Yb-Cu-Bi compound YbCuBi in P6₃mc | DFT-r2SCAN | lattice parameter along the a axis 4.608 Å | lattice constant c 7.543 Å | density 10.67 g/cm³ | mean NN distance 2.824 Å | shortest nearest-neighbor distance 2.749 Å; vs experiment: a = 4.582, c = 7.86 Å (single crystal, 295 K, single-crystal X-ray diffraction)
In2GaPAs2 in P1, Si substituting for P, 1 in 6 | DFT-r2SCAN | lattice parameter along the a axis 5.881 Å | cell parameter along the b axis 7.244 Å | lattice constant c 8.344 Å | avg. dopant–NN distance (4 neighbors) 2.516 Å | change in cell volume per atom 0.420 %
HgZn2Te3 in C2 | DFT-r2SCAN | lattice parameter along the a axis 7.825 Å | cell parameter along the b axis 4.276 Å | lattice constant c 10.10 Å
zinc chromium aluminum oxide Zn₂CrAl₃O₈ in R3̄m | DFT-r2SCAN | lattice parameter along the a axis 5.728 Å | lattice constant c 14.25 Å
iron nickel boride Fe₂NiB₂ in P4/mbm, Al-on-Fe substitution, substituted fraction x = 1/16 | DFT-PBEsol | lattice parameter along the a axis 5.295 Å | lattice constant c 2.968 Å | avg. dopant–NN distance (6 neighbors) 2.252 Å | change in cell volume per atom 0.929 %
cubic RbNiF3 in Pm-3m, Li substituting for Ni, 1 in 6 | DFT-r2SCAN | lattice parameter along the a axis 4.059 Å | change in cell volume per atom -0.107 %
cesium magnesium hydride CsMgH₃ in R3̄m, Na-on-Mg substitution (site 1 of 2), x_Na = 16.7% | DFT-r2SCAN | lattice parameter along the a axis 6.227 Å | lattice constant c 22.89 Å | avg. dopant–NN distance (6 neighbors) 2.256 Å | change in cell volume per atom 2.995 %
ScBaP₂O₈ in P3̄m1 | DFT-r2SCAN | lattice parameter along the a axis 5.278 Å | lattice constant c 7.428 Å
chalcopyrite CuBS₂, Sn-on-B substitution, substituted fraction x = 1/8 | DFT-r2SCAN | lattice parameter along the a axis 5.045 Å | lattice constant c 9.441 Å | avg. dopant–NN distance (4 neighbors) 2.488 Å | change in cell volume per atom 6.703 %
AlGa₃P₂As₂ in Fmm2, S-on-P substitution, substituted fraction x = 1/8 | DFT-r2SCAN | lattice parameter along the a axis 7.886 Å | cell parameter along the b axis 7.896 Å | lattice constant c 11.11 Å | avg. dopant–NN distance (4 neighbors) 2.461 Å | change in cell volume per atom 0.411 %
tantalum molybdenum nitride TaMoN in P4/nmm, Sn-on-Ta substitution, substituted fraction x = 1/8 | DFT-r2SCAN | lattice parameter along the a axis 3.101 Å | lattice constant c 7.795 Å | avg. dopant–NN distance (5 neighbors) 2.373 Å | change in cell volume per atom 1.308 %
ordered CaSe₀.₈Te₀.₂ in I4/m | DFT-HSE06 | lattice parameter along the a axis 9.533 Å | lattice constant c 6.049 Å | density 3.890 g/cm³ | mean NN distance 2.946 Å | shortest nearest-neighbor distance 2.926 Å
Al₂In₂PAs₃ in Pmm2, Ga-on-In substitution (next to 4 As), substituted fraction x = 1/8 | DFT-r2SCAN | lattice parameter along the a axis 4.112 Å | cell parameter along the b axis 8.197 Å | lattice constant c 5.812 Å | avg. dopant–NN distance (4 neighbors) 2.465 Å | change in cell volume per atom -1.354 %
Pt-Pd-Au compound PtPd₆Au in P4/mmm | DFT-r2SCAN | lattice parameter along the a axis 3.949 Å | lattice constant c 7.833 Å
LaMnRhGe2 in I-4m2, Ni substituting for Rh, 1 in 6 | DFT-PBEsol | lattice parameter along the a axis 4.099 Å | lattice constant c 10.64 Å | avg. dopant–NN distance (4 neighbors) 2.372 Å | change in cell volume per atom -0.450 %
Ag₂Rb₂GeS₄ in C2/c, As-on-S substitution (site 2 of 2), substituted fraction x = 1/16 | DFT-HSE06 | lattice parameter along the a axis 7.740 Å | cell parameter along the b axis 22.62 Å | lattice constant c 6.417 Å | avg. dopant–NN distance (2 neighbors) 2.469 Å | change in cell volume per atom 1.183 %
Mg-Zn-Sn compound Mg₃Zn₂Sn in P4/mmm | DFT-r2SCAN | lattice parameter along the a axis 3.273 Å | lattice constant c 10.92 Å
Ti-V-Au compound Ti₅VAu₂ in P4̄m2 | DFT-r2SCAN | lattice parameter along the a axis 5.044 Å | lattice constant c 5.030 Å
Mg-Ir-Rh-In compound Mg₃Ir₂RhIn₃ in P6̄2m | DFT-r2SCAN | lattice parameter along the a axis 7.657 Å | lattice constant c 3.142 Å
indium selenide In₃Se₄ in R3̄m, Sr-on-In substitution (3-fold site), substituted fraction x = 1/12 | r2SCAN+D3(BJ) | lattice parameter along the a axis 4.028 Å | lattice constant c 38.67 Å | avg. dopant–NN distance (3 neighbors) 2.920 Å | change in cell volume per atom 2.762 %
tetragonal MnN | DFT-r2SCAN | lattice parameter along the a axis 2.973 Å | lattice constant c 4.164 Å; vs experiment: a = 2.994, c = 4.175 Å (synchrotron powder X-ray diffraction)
nickel aluminum phosphide Ni₂AlP in P2₁/c | DFT-r2SCAN | lattice parameter along the a axis 6.935 Å | cell parameter along the b axis 5.432 Å | lattice constant c 5.181 Å | density 5.968 g/cm³ | mean NN distance 2.259 Å | β angle of the conventional unit cell 90.89 °
Rh, substitutional vanadium atom, x_V = 6.25% | DFT-r2SCAN | lattice parameter along the a axis 3.794 Å | avg. dopant–NN distance (12 neighbors) 2.660 Å | change in cell volume per atom -0.430 %
ordered In₀.₅Al₀.₅N in Cm, O-on-N substitution (site 2 of 6), substituted fraction x = 1/16 | DFT-r2SCAN | lattice parameter along the a axis 10.76 Å | cell parameter along the b axis 6.636 Å | lattice constant c 7.868 Å | avg. dopant–NN distance (4 neighbors) 2.095 Å | change in cell volume per atom 0.587 %
ZrSnS2Te2 in P3m1, Ga substituting for Sn (next to 6 S), 1 in 8 | r2SCAN+D3(BJ) | lattice parameter along the a axis 3.821 Å | lattice constant c 25.43 Å | avg. dopant–NN distance (6 neighbors) 2.554 Å | change in cell volume per atom -1.533 %
Co-Al compound Co₂Al₅ in P6₃/mmc, Ga-on-Al substitution (next to 10 Al and 3 Co), substituted fraction x = 1/20 | DFT-r2SCAN | lattice parameter along the a axis 7.610 Å | lattice constant c 7.523 Å | avg. dopant–NN distance (13 neighbors) 2.797 Å | change in cell volume per atom 0.039 %
monoclinic Gd₂O₃ in C2/m, La-on-Gd substitution (site 2 of 3), substituted fraction x = 1/12 | DFT-PBEsol | lattice parameter along the a axis 14.03 Å | cell parameter along the b axis 3.564 Å | lattice constant c 8.738 Å | avg. dopant–NN distance (7 neighbors) 2.457 Å | change in cell volume per atom 1.373 %
Mo2C in P-31m | DFT-r2SCAN | lattice parameter along the a axis 5.216 Å | lattice constant c 4.753 Å
tantalum telluride TaTe₄ in C2/c, Ir-on-Ta substitution, substituted fraction x = 1/6 | DFT-r2SCAN | lattice parameter along the a axis 9.480 Å | cell parameter along the b axis 9.320 Å | lattice constant c 7.012 Å | avg. dopant–NN distance (8 neighbors) 2.818 Å | change in cell volume per atom 1.900 %
ferroelectric NbLiO₃, In-on-Li substitution, substituted fraction x = 1/8 | DFT-r2SCAN | lattice parameter along the a axis 5.202 Å | lattice constant c 13.94 Å | avg. dopant–NN distance (6 neighbors) 2.185 Å | change in cell volume per atom 2.930 %
Ag-In compound Ag₃In in P6₃/mmc, Zn-on-In substitution, substituted fraction x = 1/6 | DFT-r2SCAN | lattice parameter along the a axis 5.912 Å | lattice constant c 4.767 Å | avg. dopant–NN distance (12 neighbors) 2.901 Å | change in cell volume per atom -1.639 %
rubidium magnesium chromium fluoride RbMgCrF₆ in P312 | DFT-r2SCAN | lattice parameter along the a axis 5.219 Å | lattice constant c 6.111 Å